{"compound": "CaAcGaO4", "space_group": "I4mm", "method": "r2SCAN", "volume [Å³/atom]": 13}
{"compound": "O (oxygen)", "space_group": "Cmcm", "system": "pressure: 1.5 GPa", "method": "HSE06+D3", "volume [Å³/atom]": 11}
{"compound": "AlGaS₄Zn", "space_group": "I-4", "method": "PBEsol", "volume [Å³/atom]": 20}
{"compound": "AgAlScZn", "space_group": "F-43m", "method": "PBEsol+SOC", "volume [Å³/atom]": 17}
{"compound": "BiOF (bismuth oxide fluoride)", "space_group": "P3m1", "experimental value": "BiOF (P4/nmm): volume = 14.66 Å³/atom (diffraction)", "method": "r2SCAN+D3(BJ)", "volume [Å³/atom]": 17}
{"compound": "SSn₄Sr₂Te₅", "space_group": "C2/m", "method": "AM05", "volume [Å³/atom]": 32}
{"compound": "PbBe2ZnSe4", "space_group": "Pm", "method": "HSE06", "volume [Å³/atom]": 23}
{"compound": "BaLa2Zn3", "space_group": "P4/mmm", "method": "N12", "volume [Å³/atom]": 28}
{"compound": "Al₄PSb₃", "space_group": "P-4m2", "method": "PBEsol", "volume [Å³/atom]": 27}
{"compound": "HfO₆Pb₂Ti", "space_group": "Imm2", "method": "SevenNet-l3i5+D3(BJ) (machine-learned potential)", "volume [Å³/atom]": 14}
{"compound": "SnI₂ (tin diiodide)", "space_group": "P3m1", "method": "rVV10", "volume [Å³/atom]": 41}
{"compound": "Sc₃SeTe₂", "space_group": "P-3m1", "system": "uniaxial strain ∥ [0001]: -4.5%", "method": "HSE06", "volume [Å³/atom]": 23}